Computed values

According to DFT-HSE06, Ba4Cu2OSe2F4 in P-4m2 has a theoretical band gap of 2.09 eV.
At the DFT-HSE06 level, CrO12P2Sn2 in #60 shows a theoretical least direct gap of 3.56 eV and a theoretical band gap with spin-orbit coupling of 3.56 eV.
According to DFT-r2SCAN, PtAg7 in Fm-3m has a theoretical band gap of 0.00 eV.
At the DFT-r2SCAN level, Be2CsGe2Ir12Sc4 in #139 shows a formation energy of -0.54 eV per atom.
At the r²SCAN+rVV10 level, NaLi5Mo2Te3Se4 in P312 shows a bulk modulus of 29 GPa.
According to DFT-r2SCAN, a (100) slab of Cd6Mg14Se35SnZn14 in #8 (remark: may be polar) has a surface energy of 0.62 J/m².
At the G0W0 from r²SCAN level, Na6S5Se in #157 shows a theoretical excess of the least direct gap over the band gap by G0W0, before the exciton of 0.92 eV.
At the DFT-r2SCAN level, N10Ti5Zr4 in #2 shows a formation energy of -1.87 eV per atom.
According to DFT-r2SCAN, Ge2Zn in #63 has a formation energy of 0.17 eV per atom.
According to DFT-r2SCAN, Au2Nb4PdPt8 in #8 has a volume of 16.0 Å³ per atom.
At the r²SCAN+U level, Mg11Mo12O48 in #12 shows a lead of parallel spins over the best other order of -1 meV per magnetic atom.
According to HSEsol, Ag16Ca7CdTe16 in #164 has a theoretical band gap of 0.61 eV.
At the DFT-r2SCAN level, C5TaTiW2Zr in #156 shows a density of 11.39 g/cm³, an energy above competing phases of 101 meV/atom, a cohesive energy of 7.76 eV/atom and a states at Fermi level of 0.29 per eV per atom.
According to an estimate of Ce³⁺'s light (r²SCAN+U ΔSCF and a learned potential's force constants, scaled to measurement), barium hexathiohypodiphosphate (Ba2P2S6) in #14 has an estimated energy of Ce³⁺'s 5d-4f emission of 3.20 eV.
At the r²SCAN+rVV10 level, Hg2S3Zn in #36 shows a volume of 23.3 Å³ per atom.
At the r²SCAN+rVV10 level, GeLi2Se3 in #14 shows a density of 3.98 g/cm³, an energy above competing phases of 32 meV/atom and a cohesive energy of 3.43 eV/atom.
According to r²SCAN+U, ordered KFeSn0.5Si2.5O8 in #1 has a density of 2.96 g/cm³.
According to DFT-r2SCAN, the neutral Sn vacancy in GaI4Sn in #12 has a change of the net moment by a vacancy of 0.72 μB.
At the DFT-r2SCAN level, RbHf2Zr2TiN6 in P-3m1 shows a formation energy of -1.71 eV per atom.
At the DFT-r2SCAN level, ordered Ga0.5Al1.5Te3 in #2 shows a net magnetic moment of 0.00 μB per atom.
According to r²SCAN+rVV10, GaGe2Li8S16VZn4 in #82 has a density of 2.87 g/cm³, an energy above competing phases of 25 meV/atom and a cohesive energy of 3.73 eV/atom.
At the DFT-HSE06 level, Ba2HfS5 in #3 shows a theoretical band gap of 1.09 eV.
At the DFT-r2SCAN level, AlN4PZn2 in #82 shows a volume of 10.4 Å³ per atom.
At the DFT-r2SCAN level, Mn4SiP3 in Pm shows a shear modulus of 108 GPa and a Young's modulus of 245 GPa.
According to DFT-r2SCAN, Dy2NiSn6 in Fm-3m has a density of 8.22 g/cm³ and a states at Fermi level of 0.599 per eV per atom.
According to r²SCAN+rVV10, GaMg2NaTe4 in #31 has a bulk modulus of 33 GPa.
At the DFT-r2SCAN level, AlBCo in #63 shows a volume of 10.1 Å³ per atom.
According to DFT-r2SCAN, IrTa2W17 in #129 has a shear modulus of 140 GPa and a Young's modulus of 364 GPa.
According to DFT-r2SCAN, Ni10Pd5In5N3 in P4/mmm has a density of 9.80 g/cm³, an energy above competing phases of 42 meV/atom, a cohesive energy of 4.28 eV/atom and a states at Fermi level of 0.50 per eV per atom.
According to DFT-r2SCAN, AcO4V in #33 has a formation energy of -3.30 eV per atom.
At the r²SCAN+rVV10 level, CaF2Ga2S5Sr2 in #119 shows a density of 3.60 g/cm³, an energy above competing phases of 199 meV/atom and a cohesive energy of 4.54 eV/atom.
At the GW (G0W0 from r²SCAN) level, O9Ta2Ti2 in #15 (start: r²SCAN) shows a theoretical band gap of 4.03 eV.